Cu<sub>2</sub>MnSn (Ama2) by PET-OMat-S (machine-learned potential) (remark: not the ground state) => shear modulus (Hill average) 32.15 GPa, Young's modulus (Hill average) 85.45 GPa, Poisson's ratio (Hill average) 0.329, longitudinal speed of sound in a polycrystal 3.878 km/s, transverse speed of sound in a polycrystal 1.958 km/s, elastic Debye temperature 265.6 K
LiLaTiO4 (P4/nmm), -1.5% biaxial strain in the (001) plane by PBE => strain normal to the (001) plane 2.432 %
AgLaO<sub>2</sub> (P-6m2), -1.5% biaxial strain in the (0001) plane by PET-OMat-S (machine-learned potential) => volume 18.0 Å³ per atom
NaNbS<sub>2</sub> (P6<sub>3</sub>/mmc) by PET-OMAD-S (machine-learned potential) => shear modulus (Hill average) 47.89 GPa, Young's modulus (Hill average) 119.5 GPa, elastic constant C11 164.3 GPa, elastic constant C12 66.31 GPa, elastic constant C13 34.05 GPa, elastic constant C33 127.6 GPa
Ga<sub>3</sub>InSSe<sub>3</sub> (P3m1) by rev-vdW-DF2 => mean electron effective mass 0.11 electron masses
MgZn7Te8 (Pm) by PBEsol => volume 28.6 Å³ per atom
Fe<sub>2</sub>Lu (Fd-3m) by PBEsol => formation energy -0.19 eV per atom
ReSSe (R3m) by PBE+D3(BJ) => density 9.243 g/cm³, mean distance to the nearest neighbour 2.435 Å, lattice constant a 3.130 Å, lattice constant c 18.88 Å, mean distance from the Re site to its 6 nearest neighbours 2.471 Å
AlIn<sub>2</sub>O<sub>6</sub>Sc (R3), +2% uniaxial strain along [0001] by PBEsol => volume 11.3 Å³ per atom
Ca<sub>4</sub>OP<sub>2</sub> (I4/mmm), +3.38% shear strain between [001] and [110] by PBEsol => mean distance to the nearest neighbour 2.507 Å, shortest distance from Ca to its first shell of neighbours 2.229 Å, longest distance from Ca to its first shell of neighbours 2.846 Å
Mo<sub>3</sub>S<sub>8</sub>Ta (P-6m2), +3% biaxial strain in the (0001) plane, other dimensions held by PBE+D3(BJ) => mean distance to the nearest neighbour 2.440 Å, shortest distance from Mo to its first shell of neighbours 2.431 Å, longest distance from Mo to its first shell of neighbours 2.433 Å
Bi<sub>2</sub>O<sub>4</sub>Sr, nanosheet, +1.5% biaxial strain in its plane by PET-OMAD-S (machine-learned potential) => energy relative to the unstrained cell 1.566 meV/atom, mean in-plane stress, positive in tension 0.899 N/m
Mo4SeTe7 (Pm), +3% biaxial strain in the (001) plane by WC => theoretical band gap 0.35 eV
BaCuO<sub>3</sub>Sr (Imm2), -2% biaxial strain in the (001) plane by PBE => lattice constant a 3.640 Å, lattice constant b 4.015 Å, lattice constant c 13.15 Å, density 5.813 g/cm³, mean distance to the nearest neighbour 2.193 Å, shortest distance from O to its first shell of neighbours 1.953 Å
GeO<sub>4</sub>Sn (P6<sub>3</sub>mc) by PET-MAD-S 1.6 (machine-learned potential) => volume 24.3 Å³ per atom
MnFePd (I4mm), on the lattice of MnFeNi by PBE => mean distance to the nearest neighbour 2.400 Å, mean distance from the Pd site to its 12 nearest neighbours 2.573 Å
Cd2SSe (R3m), at 3 GPa by LDA => theoretical band gap 0.42 eV
N<sub>2</sub>ScY (P4/mmm), +1.6% uniaxial strain along [110] by optB86b-vdW => energy relative to the unstrained cell 3.121 meV/atom, uniaxial stress, positive in tension 4.867 GPa
C<sub>2</sub>Ge<sub>5</sub>Pb (P3m1), at 16 GPa by GFN1-xTB (tight binding) => volume 15.9 Å³ per atom
alpha-cesium chloride, +0.75% biaxial strain in the (111) plane by PBE => static dielectric constant 10.5 [measured: unstrained CsCl (Pm-3m): static permittivity 7.2]
Co<sub>4</sub>GeSn (P-6m2) by MACE-MPA-0 (machine-learned potential) => bulk modulus 182 GPa
Al<sub>2</sub>Ga<sub>2</sub>O<sub>8</sub>Sn (C2/m) by PBE => lattice constant a 12.01 Å, lattice constant b 3.068 Å, lattice constant c 9.607 Å, density 4.950 g/cm³, mean distance to the nearest neighbour 1.889 Å, β of the conventional cell 123.5 °
CdZn5SeTe5 (P3m1), +1.6% biaxial strain in the (11-20) plane by PBEsol => energy relative to the unstrained cell 4.020 meV/atom, mean in-plane stress, positive in tension 1.434 GPa
arsenopyrite (iron sulfarsenide), -4.5% biaxial strain in the (100) plane by RPBE (remark: doubtful) => mean electron effective mass 1.95 electron masses
hafnium tetrachloride (P2/c), +1% uniaxial strain along [001] by PET-OMAD-S+D3(BJ) (machine-learned potential) => volume 25.5 Å³ per atom [measured: unstrained HfCl4 (P2/c): volume 27.35 Å³/atom (diffraction)]
Si3GeSn2 (Imm2) by PBE => volume 25.8 Å³ per atom
rock-salt tin antimonide (Fm-3m), +2.4% biaxial strain in the (001) plane, other dimensions held by PBE+D3(BJ) => density of states within about 0.2 eV of the Fermi level 0.487 states/eV per atom, mean Fermi velocity 12.78 10⁵ m/s, energy relative to the unstrained cell 15.07 meV/atom, mean in-plane stress, positive in tension 3.194 GPa
Ge<sub>2</sub>TiZr (Pmma), +2% biaxial strain in the (001) plane, other dimensions held by PBEsol => density of states within about 0.4 eV of the Fermi level 0.582 states/eV per atom, energy relative to the unstrained cell 13.26 meV/atom, mean in-plane stress, positive in tension 6.007 GPa
Ag<sub>2</sub>CuMo<sub>2</sub> (I4mm) by PBE => lattice constant a 2.696 Å, lattice constant c 21.46 Å, density 10.03 g/cm³, mean distance to the nearest neighbour 2.694 Å
W2NbGeSi5 (I4mm) by PBEsol => formation energy -0.44 eV per atom
Te<sub>4</sub>WZr (P-6m2) by rev-vdW-DF2 => density of states within about 0.2 eV of the Fermi level 0.351 states/eV per atom
CuS<sub>3</sub>Ta (Pnma) by r2SCAN0 (remark: doubtful: the step to a band edge, which was taken from another method's bands, may not hold here) => theoretical smallest direct gap 2.006 eV [measured: band gap 1.24 eV (photoluminescence)]